PBEsol predicts that VRhPd<sub>6</sub> (space group #123) has a V/N of 14.2 Å^3/atom.
PET-MAD-S 1.6+D3(BJ) (machine-learned potential) predicts that Li<sub>3</sub>PSe<sub>4</sub> (space group #31) (-0.8% isotropic strain within the (010) plane) has a V/N of 22.2 Å^3/atom.
LDA predicts that AgPd<sub>2</sub>Zn (space group #225) has a V/N of 14.3 Å^3/atom.
PBEsol gives cubic ZnSe (initially cubic ZB) a V/N of 22.4 Å^3/atom. When it is measured, the volume is 22.55 Å³/atom (diffraction).
PET-OMAD-S (machine-learned potential) gives Pd<sub>8</sub>Sn<sub>3</sub> (space group #12) a V/N of 15.9 Å^3/atom.
r2SCAN gives Ti (space group Fm-3m) a V/N of 17.3 Å^3/atom. As measured, Ti (P63/mmc) has a volume of 17.66 Å³/atom (diffraction).
HSE06+D3 predicts that YSeCl (space group #59) has a V/N of 29.2 Å^3/atom.
HSE06 predicts that palmierite-type Ba3Nb2O8 (space group R-3m) has a V/N of 17.5 Å^3/atom. Experimentally, it has a volume of 17.29 Å³/atom (diffraction).
HSE06 gives CaAgTeF (space group P4/nmm) (+0.5% uniaxial strain along [001]) a V/N of 21.1 Å^3/atom.
LDA predicts that PtNi<sub>2</sub>Ge<sub>4</sub> (space group #166) (-1.2% isotropic strain within the (0001) plane) has a V/N of 14.5 Å^3/atom.
PET-OMat-S (machine-learned potential) gives PdNi<sub>2</sub>Zn (space group #123) a V/N of 12.6 Å^3/atom.
rVV10 gives C<sub>11</sub>H<sub>8</sub>BrN<sub>3</sub>O (space group #2) (at 4 gigapascals) a V/N of 8.9 Å^3/atom. Experimentally, C11H8BrN3O (P-1) at ambient pressure has a volume of 11.07 Å³/atom (298 K, diffraction).
PET-MAD-S 1.6 (machine-learned potential) predicts that Sn<sub>8</sub>GePb<sub>7</sub> (space group #81) has a V/N of 37.3 Å^3/atom.
SCAN predicts that rock-salt MgS (space group Fm-3m) has a V/N of 17.6 Å^3/atom. Experiment gives it a volume of 17.61 Å³/atom (diffraction).
PBEsol predicts that Cu<sub>3</sub>Tl<sub>2</sub>SeS (space group #160) has a V/N of 19.7 Å^3/atom.
rev-vdW-DF2 gives BrI (space group #63) (-1% isotropic strain within the (001) plane) (remark: doubtful: it relaxed to a cell whose proportions differ from the given one's by over 8%) a V/N of 35.5 Å^3/atom.
PET-MAD-S 1.6 (machine-learned potential) gives TiNbV<sub>2</sub>N<sub>4</sub> (space group #123) (+1% isotropic strain within the (110) plane) a V/N of 9.6 Å^3/atom.
WC predicts that hcp In (space group P63/mmc) has a V/N of 26.0 Å^3/atom. In the lab, In (I4/mmm) shows a volume of 26.14 Å³/atom (diffraction).
r2SCAN0 predicts that NaHoO<sub>2</sub> (space group #166) has a V/N of 13.6 Å^3/atom.
PET-OMAD-S (machine-learned potential) gives IrGe (space group #62) a V/N of 15.4 Å^3/atom. Measurements on it find a volume of 15.37 Å³/atom (diffraction).
PET-OMAD-S (machine-learned potential) predicts that LaOs4As12 (space group Im-3) (at 6 GPa) has a V/N of 17.6 Å^3/atom.
SevenNet-l3i5 (machine-learned potential) gives Ti<sub>2</sub>MnCdC (space group #123) a V/N of 14.0 Å^3/atom.
HSE06 predicts that Hf<sub>2</sub>VC<sub>2</sub>N (space group #44) has a V/N of 11.1 Å^3/atom.
HSE06 gives CaAl<sub>2</sub>Te<sub>4</sub> (space group #111) a V/N of 36.9 Å^3/atom.
r2SCAN gives CuNiO<sub>2</sub> (space group #47) a V/N of 10.2 Å^3/atom.
PET-OMat-S (machine-learned potential) gives YTiAu<sub>6</sub> (space group #1) a V/N of 18.7 Å^3/atom.
HSE06+D3(BJ) predicts that C<sub>32</sub>H<sub>16</sub>O<sub>6</sub> (space group #14) (at 3 gigapascals) (remark: doubtful: the cell isn't fully relaxed) has a V/N of 8.7 Å^3/atom. In experiments on C32H16O6 (P21/c) at ambient pressure, the volume is 10.56 Å³/atom (diffraction).
SevenNet-0 (machine-learned potential) gives Ba<sub>2</sub>Cu<sub>2</sub>BiSb (space group #115) a V/N of 30.8 Å^3/atom.
PBEsol gives Ru<sub>4</sub>Cu<sub>3</sub>Ag<sub>2</sub> (space group #44) (at 8 gigapascals) a V/N of 13.0 Å^3/atom.
r2SCAN predicts that Ga<sub>7</sub>N<sub>2</sub>As<sub>3</sub>Sb<sub>2</sub> (space group #160) has a V/N of 21.0 Å^3/atom.
HSE06 predicts that LaScAl<sub>2</sub>O<sub>6</sub> (space group #164) has a V/N of 11.8 Å^3/atom.
HSE06 predicts that Mg2Zn3Se2O3 (space group P1) has a V/N of 15.8 Å^3/atom.